First-principles data

cubic CaCu4In intermetallic in F-43m, biaxially strained by +2% in the (110) plane; PET-OMat-S (machine-learned potential); volume 16.3 A^3/atom
tetragonal TiRh intermetallic in P4/mmm, biaxially strained by -2% in the (001) plane; DFT-PBEsol; volume 14.1 A^3/atom [expt.: unstrained TiRh (P4/mmm): volume 14.60 Å³/atom (diffraction)]
cubic RhPtAl2 intermetallic in Fm-3m; DFT-r2SCAN; volume 13.8 A^3/atom
TlSe-type InGaSe2 in I4/mcm, at 0.5 GPa; DFT-PBEsol; volume 24.2 A^3/atom
rocksalt yttrium monotelluride in Fm-3m; r2SCAN+SOC; volume 29.3 A^3/atom [expt.: volume 28.30 Å³/atom (diffraction)]
trigonal Ir2CoNiSi2 (iridium cobalt nickel silicide) in P3m1; DFT-r2SCAN; volume 12.1 A^3/atom
cubic MgCo6GaC2 (magnesium cobalt gallium carbide) in Fm-3m, uniaxially strained by -3% along [111]; PET-OMat-S (machine-learned potential); volume 10.4 A^3/atom
tetragonal NbNiCo2 intermetallic in P4/mmm; DFT-PBEsol; volume 11.6 A^3/atom
cubic SiTe2 (silicon ditelluride) in Pa-3, uniaxially strained by -1.6% along [111]; HISS; volume 24.9 A^3/atom
monoclinic Zr2HfS2Te4 in Cm; r2SCAN+D3(BJ); volume 28.5 A^3/atom
tetragonal C3H9In in P42/n, 3 GPa; r2SCAN+D3(BJ); volume 8.2 A^3/atom [expt.: C3H9In (P42/n) at ambient pressure: volume 10.27 Å³/atom (100 K, diffraction)]
orthorhombic In2SnSe (indium tin selenide) in Amm2; MACE-MPA-0 (machine-learned potential); volume 34.8 A^3/atom
monoclinic HgPb2S2I2 in C2/m; DFT (LDA); volume 30.1 A^3/atom
Sn7Ge4Si in P3m1; PET-OMat-S (machine-learned potential); volume 30.9 A^3/atom
rhombohedral TaNb2W4Ti intermetallic in R-3m; DFT-PBEsol; volume 16.3 A^3/atom
monoclinic La4Rh2Cu3Au intermetallic in Cm, biaxially strained by +1% in the (001) plane; DFT-PBEsol; volume 22.0 A^3/atom